Mg4Rh7P6 (Im-3m): theory against experiment

Volume
- experiment: 14.18 Å³/atom (diffraction)
- calculated, r²SCAN+rVV10: 14.11 Å³/atom
- calculated, PBE: 14.49 Å³/atom
- calculated, r2SCAN: 14.22 Å³/atom
- calculated, PBEsol: 14.02 Å³/atom